Computed values

PET-OMat-S (machine-learned potential) predicts that HfV (P-6m2) (at 20 GPa) has a volume of 16.0 Å3/atom.
DFT-LDA predicts that Mo$_2$SSe$_2$Te (P3m1, #156) has a volume of 19.8 Å3/atom.
DFT (PBEsol) gives NbTaC2 (R-3m) a volume of 11.0 Å3/atom.
PET-OMat-S (machine-learned potential) predicts that β-PbO2 (P42/mnm) has a volume of 14.8 Å3/atom. In experiments on it, the volume is 13.88 Å³/atom (diffraction).
PBE+D3(BJ) predicts that NbMoS$_4$ (P$\bar{3}$m1, #164) has a volume of 17.9 Å3/atom.
DFT (PBEsol) gives B2 cobalt aluminide a volume of 11.3 Å3/atom.
BLYP gives Co2OS (P-6m2) (at 2.5 GPa) a volume of 10.9 Å3/atom.
PBE+U gives Gd2Fe14Zn3C2 (C2/m) a volume of 12.9 Å3/atom.
PET-MAD-S 1.6 (machine-learned potential) gives GeSi3 (P2/m) a volume of 20.8 Å3/atom.
DFT (PBE) gives magnesium titanate (I4/mcm, #140) a volume of 10.6 Å3/atom. As measured, MgTiO3 (R-3) has a volume of 10.25 Å³/atom (diffraction).
revPBE+D3(BJ) gives rock-salt AgBr (Fm-3m) a volume of 23.1 Å3/atom. As measured, it has a volume of 24.04 Å³/atom (diffraction).
DFT (PBEsol) predicts that NaInF$_4$ (R$\bar{3}$m, #166) has a volume of 12.8 Å3/atom.
MACE-MPA-0 (machine-learned potential) gives Sc$_4$AlN$_5$ (R$\bar{3}$m, #166) a volume of 10.9 Å3/atom.
PET-OMat-S (machine-learned potential) gives Fe$_3$Pd (P$\bar{3}$m1, #164) a volume of 12.0 Å3/atom. In the lab, Fe3Pd (Pm-3m) shows a volume of 13.91 Å³/atom (diffraction).
rigid-ion Morse (force field) predicts that cubic perovskite barium zirconate (-1% uniaxial strain along [111]) has a volume of 14.7 Å3/atom. In experiments on unstrained BaZrO3 (Pm-3m), the volume is 14.73 Å³/atom (diffraction).
PET-OMAD-S (machine-learned potential) predicts that rhombohedral aluminum carbide (R$\bar{3}$m, #166) has a volume of 11.5 Å3/atom. As measured, it has a volume of 11.42 Å³/atom (diffraction).
DFT (PBEsol) predicts that C15 ZrZn$_2$ has a volume of 16.0 Å3/atom. Measurements on it find a volume of 16.86 Å³/atom (diffraction).
DFT-LDA predicts that Sc$_2$In$_2$AlN$_5$ (R3m, #160) (+2.4% biaxial strain in the (0001) plane) has a volume of 11.3 Å3/atom.
DFT (PBEsol) predicts that Ta$_3$Nb$_2$C$_5$ (C2/m, #12) (-1% biaxial strain in the (001) plane) has a volume of 10.8 Å3/atom.
DFT-LDA gives Hg$_2$GeSe$_4$ (I$\bar{4}$, #82) (+1% biaxial strain in the (100) plane) a volume of 25.4 Å3/atom. Experimentally, unstrained Hg2GeSe4 (I-4) has a volume of 25.93 Å³/atom (diffraction).
PET-OMat-S+D3(BJ) (machine-learned potential) predicts that β-germanium nitride (P6$_3$/m, #176) has a volume of 12.5 Å3/atom.
rev-vdW-DF2 predicts that FeCoSi4 (R-3m) (at 15 GPa) has a volume of 12.0 Å3/atom.
r2SCAN meta-GGA predicts that CuAu-ordered Ga$_2$PAs has a volume of 21.5 Å3/atom.
DFT-LDA gives PtTe (R$\bar{3}$m, #166) (+1% uniaxial strain along [1-100]) a volume of 22.3 Å3/atom. In the lab, unstrained PtTe (R-3m) shows a volume of 22.65 Å³/atom (diffraction).